Simulation summary

Task: estimate the r²SCAN result for SrLaNaSTe<sub>2</sub> [Cmcm].
Answer: average volume per atom 31 Å³ per atom

Q: What does HSE give for Ti<sub>3</sub>C<sub>2</sub>As [P6<sub>3</sub>/mmc] ((10-10)-plane biaxial strain: -1%)?
A: The average volume per atom is 12 Å³ per atom.

As measured, Sc2O3 (Ia-3) has a volume of 11.96 Å³/atom (diffraction).
Q: What does DFT-LDA give for scandium(III) oxide [C2/m]?
A: The average volume per atom is 12 Å³ per atom.

Task: estimate the PBEsol+D3(BJ) result for TlGeS3 [P-31m].
Answer: average volume per atom 22 Å³ per atom

Q: What does PET-MAD-S 1.6 (machine-learned potential) give for NaAu3ZrTe4 [P-42m] (-3.6% biaxial strain in the (100) plane)?
A: The average volume per atom is 30 Å³ per atom.

Q: What does rVV10 give for C<sub>16</sub>H<sub>20</sub>S<sub>2</sub> [P-1] (under an applied pressure of 2 GPa)?
A: The average volume per atom is 8 Å³ per atom.

Q: What does GGA-PBEsol give for Cs<sub>2</sub>CdSnTeSe<sub>3</sub> [Cm]?
A: The average volume per atom is 34 Å³ per atom.

Task: estimate the GGA-PBEsol result for Fe<sub>2</sub>Mo [P6<sub>3</sub>/mmc] (remark: doubtful).
Answer: average volume per atom 12 Å³ per atom

Q: What does EAM (force field) give for TiCo<sub>2</sub>Al<sub>2</sub> [R3m] (-2% strain applied along the [0001] axis) (remark: doubtful: it relaxed to a cell whose proportions differ from the given one's by over 8%)?
A: The average volume per atom is 14 Å³ per atom.

Task: estimate the GGA-PBEsol result for In<sub>3</sub>GaTe<sub>2</sub>S<sub>2</sub> [F222] (under an applied pressure of 1.5 GPa) (remark: doubtful: the k-mesh, or the interpolation on it, may be too coarse).
Answer: average volume per atom 25 Å³ per atom

Task: estimate the SevenNet-0 (machine-learned potential) result for In2SnS [Fdd2].
Answer: average volume per atom 32 Å³ per atom

Task: estimate the rVV10 result for C<sub>9</sub>H<sub>7</sub>Bi<sub>3</sub> [P-1].
Answer: average volume per atom 13 Å³ per atom

As measured, C12H10Cl2HgN2O4 (P-1) has a volume of 11.63 Å³/atom (298 K, diffraction).
Task: estimate the r2SCAN+D3(BJ) result for C12H10Cl2HgN2O4 [P-1].
Answer: average volume per atom 11 Å³ per atom

When C20H14N2 (P-1) at ambient pressure is measured, the volume is 9.23 Å³/atom (293 K, diffraction).
Q: What does PET-OMat-S+D3(BJ) (machine-learned potential) give for C<sub>20</sub>H<sub>14</sub>N<sub>2</sub> [P-1] (under an applied pressure of 3 GPa) (remark: doubtful: it relaxed to a cell whose proportions differ from the given one's by over 8%)?
A: The average volume per atom is 8 Å³ per atom.

Task: estimate the r²SCAN result for BaGe<sub>7</sub>P<sub>12</sub> [R-3] ((0001)-plane biaxial strain: -2%).
Answer: average volume per atom 21 Å³ per atom

Task: estimate the SOGGA11 result for Cu<sub>2</sub>ZnGeSTe<sub>3</sub> [Amm2] (under an applied pressure of 1.5 GPa) (remark: doubtful: it relaxed to a cell whose proportions differ from the given one's by over 8%).
Answer: average volume per atom 24 Å³ per atom

Task: estimate the PET-OMat-S (machine-learned potential) result for ordered IrGe<sub>0.5</sub>Si<sub>0.5</sub> [P4/nmm].
Answer: average volume per atom 15 Å³ per atom

Measurements on unstrained Ba2ZnS3 (Pnma) find a volume of 26.74 Å³/atom (diffraction).
Q: What does PET-OMat-S+D3(BJ) (machine-learned potential) give for Ba<sub>2</sub>ZnS<sub>3</sub> [Pnma] ((001)-plane biaxial strain: +0.8%)?
A: The average volume per atom is 27 Å³ per atom.

Task: estimate the r²SCAN result for BeZnSi<sub>2</sub>P<sub>4</sub> [Ama2].
Answer: average volume per atom 18 Å³ per atom

Q: What does r2SCAN+rVV10 give for W3Se2Te4 [P-6m2]?
A: The average volume per atom is 25 Å³ per atom.

Q: What does rev-vdW-DF2 give for In<sub>2</sub>GaSe<sub>2</sub>S [P3m1]?
A: The average volume per atom is 27 Å³ per atom.

Q: What does GGA-PBEsol give for Y<sub>2</sub>Hg<sub>2</sub>In [P4/mbm]?
A: The average volume per atom is 25 Å³ per atom.

Q: What does r²SCAN give for K<sub>3</sub>SbO<sub>4</sub> [P-43n] ((001)-plane biaxial strain: -4.5%)?
A: The average volume per atom is 19 Å³ per atom.

Task: estimate the GGA-PBEsol result for Sr<sub>2</sub>Ti<sub>2</sub>Sb<sub>2</sub>OF<sub>2</sub> [I4/mmm] ((001)-plane biaxial strain: +0.75%).
Answer: average volume per atom 19 Å³ per atom